Compound & Space group & System & measured & Functional & Remark & Result \\
\hline
Mo$_{2}$N & R$\bar{3}$m, rhombohedral & - & Mo2N (I41/amd): volume 11.76 Å³/atom (diffraction) & DFT (PBE) & - & mean atomic volume 12.1 Å³/atom \\
Sc$_{4}$SbAs$_{3}$Se$_{8}$Te$_{4}$ & R3m, rhombohedral & - & - & DFT-LDA & - & ΔH$_{f}$ -0.79 eV per atom \\
InCl & Cmcm, orthorhombic & (001)-oriented surface, 9.0-Å-thick slab & - & DFT (PBEsol) & - & computed band-gap energy 1.71 eV \\
Sc3InN4 & R-3m & Ge substituting for In, 1 in 4 & - & PET-OMAD-S (machine-learned potential) & - & ΔE$_{sub}$ 0.42 eV \\
SrHBr & P4/nmm, tetragonal & (100)-oriented surface, 6.3-Å-thick slab & - & DFT (PBEsol) & - & surface formation energy 0.55 J/m2 \\
NiAl3 & R-3m & - & - & EAM (force field) & - & mean atomic volume 14.2 Å³/atom \\
Al$_{6}$SbAs$_{4}$P & Cm, monoclinic & - & - & DFT (PBEsol) & - & ΔH$_{f}$ -0.39 eV per atom \\
MoO$_{2}$ & Fd$\bar{3}$m, cubic & (001)-oriented surface, 6.1-Å-thick slab & MoO2 (monoclinic distorted rutile, P21/c): work function 5.15 eV (VLEED) & LDA+U & - & work function Φ 5.34 eV \\
Hf$_{2}$TiSnO$_{8}$ & P2, monoclinic & - & - & DFT (PBE) & - & computed band-gap energy 3.09 eV \\
marcasite-type OsP2 & Pnnm & (010) surface, 14.7 Å film & - & AM05 & - & CBM depth below vacuum 4.74 eV \\
Hf$_{3}$VSe$_{8}$ & - & point defect $\mathrm{As_{Se}}$ (next to 3 Hf) in a sheet, As doping level: 12.5% & - & optB88-vdW & - & DOS within ~0.4 eV of E$_{F}$ 0.450 states/eV per atom; spin polarisation of the electronic states near the Fermi level 41.58 %; total magnetic moment per cell 0.940 Bohr magnetons; largest single-site spin moment (m$_{max}$) 1.189 Bohr magnetons \\
NaBiS$_{2}$ & R$\bar{3}$m, rhombohedral & (11$\bar{2}$0)-oriented surface, 16.1-Å-thick slab & - & DFT (PBEsol) & - & E$_{vac}$ − E$_{VBM}$ 4.81 eV \\
w-BN & P63mc & P substituting for N, 1 in 24 & - & revPBE & doubtful: it includes the strain energy of another functional's geometry & ΔE$_{sub}$ 6.50 eV \\
wurtzite InN & P6$_{3}$mc, hexagonal & (11$\bar{2}$0)-oriented surface, 3.6-Å-thick slab & - & r2SCAN meta-GGA & - & E$_{vac}$ − E$_{VBM}$ 5.57 eV \\
PdSe$_{2}$ & Pa$\bar{3}$, cubic & - & - & DFT (PBE) & - & DOS within ~0.4 eV of E$_{F}$ 0.584 states/eV per atom \\
MgI$_{2}$ & - & neutral point defect $\mathrm{V_{Mg}}$ in a sheet, supercell size: 36 atoms, chemical potential limit: I-rich & - & DFT (PBEsol) & - & defect formation energy 1.26 eV \\
CuAl3 & Pm-3m & (111) surface, 4.5 Å film & - & WC & doubtful: it includes the strain energy of another functional's geometry & surface formation energy 0.94 J/m2 \\
PbSnSeTe & R3m, rhombohedral & neutral point defect $\mathrm{V_{Te}}$, supercell of 28 atoms & - & HSE06@PBE & - & total magnetic moment per cell 0.000 Bohr magnetons; largest single-site spin moment (m$_{max}$) 0.000 Bohr magnetons \\
TlInP$_{2}$ & Cm, monoclinic & -2% biaxial epitaxial strain on (11$\bar{2}$0), i.e. {110} referred to the cubic parent cell & - & DFT (PBE) & - & lattice parameter a 7.245 angstrom; unit cell dimension b 4.330 angstrom; lattice parameter c 7.243 angstrom \\
hexagonal-diamond Ge & - & (11$\bar{2}$0)-oriented surface, 10.0 Å film with H-terminated surfaces & - & PBE+rVV10L & - & E$_{vac}$ − E$_{VBM}$ 4.48 eV \\
GaB$_{2}$As$_{3}$ & Imm2, orthorhombic & (100)-oriented surface, 5.4-Å-thick slab & - & r2SCAN meta-GGA & - & CBM depth below vacuum 5.32 eV \\
CoAl$_{3}$ & P4/mmm, tetragonal & (110)-oriented surface, 7.8-Å-thick slab & - & DFT (PBE) & doubtful & DOS within ~0.2 eV of E$_{F}$ 0.743 states/eV per atom \\
LiBO$_{2}$ & P2$_{1}$/c, monoclinic & neutral point defect $\mathrm{V_{O}}$ (3-fold site), 32-atom supercell, elemental reference states & - & rSCAN & doubtful: it includes the strain energy of another functional's geometry & defect formation energy 6.30 eV \\
HfWN$_{2}$ & P$\bar{6}$m2, hexagonal & point defect $\mathrm{Cr_{W}}$, 1 in every 9 substituted & - & DFT (PBEsol) & - & lattice parameter a 2.914 angstrom; lattice parameter c 5.810 angstrom; average bond length at the dopant site (6 nearest neighbors) 2.136 angstrom; ΔV/V (per-atom volumes) -0.963 % \\